DFT results

rMGGAC run on GaIn5Se3S3 (P3m1, no. 156), +2.25% biaxial strain in the (0001) plane finished: theoretical band gap Eg = 1.30 eV
PET-OMat-S (machine-learned potential) run on Mo2Sn2CGe3 (Pmm2, no. 25) finished: volume per atom = 21.1 Å³ per atom
r²SCAN run on Zr2HfSiC4 (P3m1, no. 156), +0.75% biaxial strain in the (11-20) plane finished: unit-cell edge length a = 3.475 Å, lattice parameter c = 11.52 Å, calculated density = 6.068 g/cc, mean nearest-neighbour distance = 2.077 Å, shortest Si nearest-neighbour distance = 1.898 Å, distance from silicon to the furthest atom in its first coordination sphere = 2.102 Å
AM05 run on Ti-Ga compound Ti3Ga5 (Pmmm, no. 47) finished: N(E) within ~0.2 eV of EF = 0.526 states/eV per atom
PBEsol run on ZnSr2O2Br2 (C2/m, no. 12) finished: G_VRH = 20.08 GPa, isotropic Young's modulus in the Voigt–Reuss–Hill (VRH) scheme = 52.35 GPa, highest Γ-point phonon frequency of the simulation cell = 687.4 1/cm, ν (Hill average) = 0.304, longitudinal acoustic velocity (polycrystalline average) = 3.845 km s⁻¹, transverse elastic wave velocity in the polycrystal = 2.041 km s⁻¹
HSE06 run on MoNa2OF5 (I4mm, no. 107) finished: magnetic moment per atom = 0.11 μB/atom
RS-DDH run on ordered Na0.5Li1.5SrSe2 (Cm, no. 8) finished: theoretical band gap Eg = 4.41 eV
PBEsol run on ordered In0.25Ga0.25Al0.5Sb (Amm2, no. 38) finished: ΔEf = -0.10 eV atom⁻¹
TM run on SiPt (Pm-3m, no. 221) finished: volume per atom = 14.0 Å³ per atom; vs experimental value: SiPt (Pnma): volume = 14.95 Å³/atom (diffraction)
PBEsol run on hafnium tin hydride (Hf3SnH) (Pm-3m, no. 221) finished: ΔEf = -0.39 eV atom⁻¹
SCAN run on iron palladium oxide (Fe3PdO) (Pm-3m, no. 221) finished: magnetic moment per atom = 1.72 μB/atom
HSE06 run on GaAlIn4P2As4 (Cm, no. 8), -1.5% biaxial strain in the (001) plane finished: softest optical mode frequency at q = 0 (negative if unstable) = 46.61 1/cm
PBEsol run on B7N5P2 (I-4m2, no. 119) finished: bulk modulus = 289 GPa
rVV10 run on SrBi2O4 (C2/m), -1.5% biaxial strain in the (100) plane finished: elastic strain energy = 2.069 meV atom⁻¹, average of the two in-plane principal stresses (tension taken as positive) = -1.186 GPa
rSCAN run on rock-salt NaCl (Fm-3m), +0.8% biaxial strain in the (110) plane finished: elastic strain energy = 0.118 meV atom⁻¹, average of the two in-plane principal stresses (tension taken as positive) = 0.320 GPa
r²SCAN run on TiSi2Se6 (P-31m, no. 162) finished: calculated density = 5.158 g/cc, mean nearest-neighbour distance = 2.466 Å, unit-cell edge length a = 6.184 Å, lattice parameter c = 5.617 Å, ⟨dNN⟩ (Se site, 3-fold coordination) = 2.492 Å
GFN1-xTB (tight binding) run on ordered Ga0.5Al0.5P0.75Sb0.25 (R3m, no. 160) (remark: without LO-TO splitting) finished: maximum zone-center phonon frequency (no LO-TO splitting) = 453 1/cm
SCAN run on Mg-Y-Zn-Ga compound MgYZn2Ga (I-4m2, no. 119), on the lattice of MgYZn2Pb finished: N(E) within ~0.2 eV of EF = 0.475 states/eV per atom
mTASK run on Janus SnSSe (P3m1, no. 156), +3% uniaxial strain along [11-20] finished: theoretical band gap Eg = 1.59 eV; vs experimental value: SnSSe (alloy, P-3m1): band gap = 1.59 eV (nanostructure, diffuse reflectance)
LAK run on Pt-Au compound Pt3Au5 (R-3m, no. 166) finished: volume per atom = 17.9 Å³ per atom
r²SCAN run on Sr-Mg-Sn compound SrMg2Sn2 (I4/mmm, no. 139), -1.2% uniaxial strain along [110] finished: N(E) within ~0.2 eV of EF = 0.298 states/eV per atom, elastic strain energy = 0.658 meV atom⁻¹, uniaxial stress (tension positive) = -0.599 GPa
PET-OMAD-S (machine-learned potential) run on Sc4PSe3 (Pm-3m, no. 221), -1% biaxial strain in the (111) plane finished: elastic strain energy = 1.408 meV atom⁻¹, average of the two in-plane principal stresses (tension taken as positive) = -1.204 GPa
r²SCAN run on Lu-Cu-Au compound Lu10CuAu (I4/mmm, no. 139), +2.4% uniaxial strain along [001] finished: softest optical mode frequency at q = 0 (negative if unstable) = 36.35 1/cm
GW (G0W0@PBE) run on platinum sulfide (PtS2) (R-3m, no. 166), -1.2% biaxial strain in the (0001) plane finished: theoretical Eg^dir = 1.466 eV
r2SCAN+SOC run on Si3C (Imm2, no. 44) finished: N(E) within ~0.2 eV of EF = 0.093 states/eV per atom
PET-OMat-S (machine-learned potential) run on scheelite-type BaMoO4 (I41/a), -0.75% biaxial strain in the (001) plane finished: volume per atom = 17.3 Å³ per atom; vs experimental value: unstrained BaMoO4 (I41/a): volume = 16.67 Å³/atom (298 K, diffraction)
optB88-vdW run on Sn2SiGe3 (P3m1, no. 156) (remark: without LO-TO splitting) finished: maximum zone-center phonon frequency (no LO-TO splitting) = 323 1/cm
N12 run on Zr-Au-Zn compound ZrAu4Zn3 (P4/mmm, no. 123) finished: N(E) within ~0.2 eV of EF = 0.495 states/eV per atom
r²SCAN run on SrPbHf2O6 (Imm2), -2% uniaxial strain along [001] finished: softest optical mode frequency at q = 0 (negative if unstable) = 30.20 1/cm, direction-averaged optical dielectric constant = 4.908, isotropically averaged refractive index n(λ → ∞) = 2.216
HSE06 run on VCsOBr3Cl (P1, no. 1) finished: theoretical Eg^dir = 2.099 eV
r2SCAN+D3(BJ) run on ordered In0.75Ga0.25Se0.5S0.5 (R3m, no. 160), at 1.5 GPa finished: unit-cell edge length a = 3.840 Å, lattice parameter c = 47.84 Å, calculated density = 5.187 g/cc, mean nearest-neighbour distance = 2.523 Å, shortest Ga nearest-neighbour distance = 2.477 Å, distance from gallium to the furthest atom in its first coordination sphere = 2.598 Å
PBEsol run on Au-Cu-Al compound Au2CuAl (Cmmm, no. 65) (remark: doubtful: it relaxed to a cell whose proportions differ from the given one's by over 8%) finished: N(E) within ~0.2 eV of EF = 0.281 states/eV per atom, ⟨vF⟩ = 11.02 10⁵ m/s, G_VRH = 31.20 GPa, isotropic Young's modulus in the Voigt–Reuss–Hill (VRH) scheme = 87.81 GPa, intraband plasma frequency ωp (isotropic average) = 8.057 eV, Drude ħω_p (ab-plane component) = 8.166 eV